Calculated properties

Task: estimate the DFT-HSE06 result for CsTeSe₃ in P2₁/c, No. 14.
Answer: mean atomic volume 36 Å³/atom

Task: estimate the r²SCAN+SOC result for La2Pd6P in R-3m.
Answer: mean atomic volume 19 Å³/atom

Task: estimate the DFT-PBEsol result for Ba₂Cd₂Se₃SO₁₆ in P1, No. 1.
Answer: mean atomic volume 14 Å³/atom

Task: estimate the rev-vdW-DF2 result for Ge2SSe in P21/c.
Answer: mean atomic volume 22 Å³/atom

Q: What does DFT-HSE06 give for cubic sodium niobate?
A: The mean atomic volume is 12 Å³/atom.
When it is measured, the volume is 12.24 Å³/atom (diffraction).

Q: What does DFT-HSE06 give for GaAl₄BP₆ in Cm, No. 8?
A: The mean atomic volume is 19 Å³/atom.

Task: estimate the PET-OMat-S (machine-learned potential) result for Au₅Cu₄Ge in P4/mmm, No. 123.
Answer: mean atomic volume 16 Å³/atom

Q: What does DFT-r2SCAN give for Hg₆SeSTe₄ in Cm, No. 8?
A: The mean atomic volume is 33 Å³/atom.